Crystal  Space group  Method  V/N [Å3/atom]  observed
RbLiCd3O4  Cm  MACE-MPA-0+D3(BJ) (machine-learned potential)  15.8  -
tantalum diselenide (TaSe2)  R-3m  rVV10  23.2  TaSe2 (P63/mmc): volume 21.75 Å³/atom (diffraction)
Pt6CuAgZn  Fmm2  hybrid DFT (HSE06)  14.9  -
TiMoN2  P-3m1  DFT (r2SCAN)  9.8  -
ZrPt8  C2/m  MACE-MPA-0 (machine-learned potential)  16.1  -
In4NPAs2  Pmm2  DFT (r2SCAN)  24.1  -
mercury sulfide (HgS)  C2  DFT (PBEsol)  23.3  HgS (F-43m): volume 25.05 Å³/atom (diffraction)
Li2SrPH  Cmcm  DFT (PBEsol)  15.8  -
Sc2HfPd3Ge3  Amm2  PET-MAD-S 1.6 (machine-learned potential)  17.0  -
LaNi2GeSb  P4/nmm  DFT (r2SCAN)  18.6  -
GaB3N3P  P3m1  r2SCAN+rVV10  8.7  -
rock-salt strontium sulfide  Fm-3m  r2SCAN+D3(BJ)-ATM  27.2  volume 27.26 Å³/atom (diffraction)
Pt7Ag4  C2/m  EAM (force field)  15.3  -
BaCa2Au2  I4/mmm  SevenNet-0 (machine-learned potential)  32.6  -
TaPt  Cmcm  DFT (PBEsol)  16.3  -
HfTiCu  P4/nmm  DFT (PBEsol)  16.4  -